DFT results

* HgGaTeI (P3m1), freestanding sheet, 3 layers thick: r2SCAN+D3(BJ) (remark: doubtful) EA 3.71 eV
* (110)-oriented ZrPd2In surface (P4/mmm), 9.6 Å thin film: GGA-PBEsol specific surface energy 1.16 J m⁻²
* SrCo4O8 (R-3m): PBEsol+DMFT largest paramagnetic-state d-shell local moment at long times 0.646 μB, max. instantaneous d moment 1.412 μB
* Al2NP (Pmc2_1): GGA-PBEsol ΔE_f -0.85 eV/atom
* HfWSi2C4 (P3m1): GGA-PBEsol volume per atom 12.1 Å³/atom
* Au6InSn3 (Cmc2_1), point defect Va(Sn)^0 (5-fold site), 40-atom supercell: GGA-PBEsol mean radial shift ⟨Δr⟩ of the defect's first neighbours (negative if inward) -0.095 Å, greatest distance moved by any host atom 0.688 Å
* CoI2O6 (P2_1), point defect P(O) (site 1 of 6), 1-in-24 replacement: r²SCAN (remark: doubtful) substitution energy E_sub 4.20 eV
* Hf2ZrS3Se3 (R3): r2SCAN+D3(BJ) conduction-band effective mass 0.60 m_e
* In3GaAl2As6 (Cm), Sn substituting for In (site 2 of 3), 1 in 9: AM05 calculated width of the largest electronic gap close to E_F 0.271 eV, calculated energy gap between occupied and unoccupied states 0.000 eV
* Zn2In3AlO8 (R-3m), neutral Zn vacancy, 28-atom cell: HSE mean radial shift ⟨Δr⟩ of the defect's first neighbours (negative if inward) 0.167 Å, greatest distance moved by any host atom 0.205 Å
* Zn3Al2Te6 (R3): DFT-LDA calculated width of the largest electronic gap close to E_F 1.365 eV, calculated energy gap between occupied and unoccupied states 1.365 eV
* ZrTi6Sn4 (R-3m): r²SCAN near-Fermi-level density of states (DOS, window half-width ≈ 0.4 eV) 0.975 states/eV per atom
* CaY2Se4 (Imma), (110) surface, 14.5 Å film: r²SCAN specific surface energy 0.44 J m⁻²
* (100)-oriented B19 TiPd surface, 9.1 Å thin film: TASK work function φ 3.70 eV
* ZnS (zinc sulfide) (P3m1), point defect Ir(Zn) (site 5 of 8), 1-in-24 replacement: optPBE-vdW (remark: doubtful: differences from other cells or methods may come from unequal k-meshes, smearings or other settings) largest atomic spin magnetic moment 1.656 μB
* (001)-oriented scheelite-type RbO4I surface, 9.7 Å thin film: GGA-PBEsol EA 5.12 eV
* (110)-oriented Cs2NbBr2I4 surface (C2/m), 13.6 Å thin film: r²SCAN work function φ 3.81 eV
* RuNiCuAl2 (I4mm), (110) surface, 8.4 Å film: HISS (remark: doubtful: it includes the strain energy of another functional's geometry) specific surface energy 2.09 J m⁻²
* FeGeOSe (Pca2_1), freestanding sheet, number of layers: 1: r²SCAN (remark: not the ground state; doubtful: it includes the strain energy of another functional's geometry) ΔE_f -0.65 eV/atom
* (110)-oriented titanium dioxide-II surface (Pbcn), 7.0 Å thin film: r²SCAN VBM depth below vacuum 7.83 eV; vs measured: TiO2 (P42/mnm): ionisation energy = 8.2 eV ((110) face)
* BaSe3 (barium triselenide) (Cmcm), (001) face, 8.8 Å thin film: r2SCAN+D4 specific surface energy 0.30 J m⁻²
* Li2SrAsH (Cmcm): r²SCAN direction-averaged hole mass m_h (harmonic mean) 0.404 m_e
* rutile tin dioxide, point defect Au(Sn), doped with 25% gold: r²SCAN (remark: doubtful) avg. dopant–NN distance (6 neighbors) 2.080 Å, volume change per atom 1.172 %
* TaTi2NbAl4 (I4/mmm): PET-OMAD-S (machine-learned potential) volume per atom 16.1 Å³/atom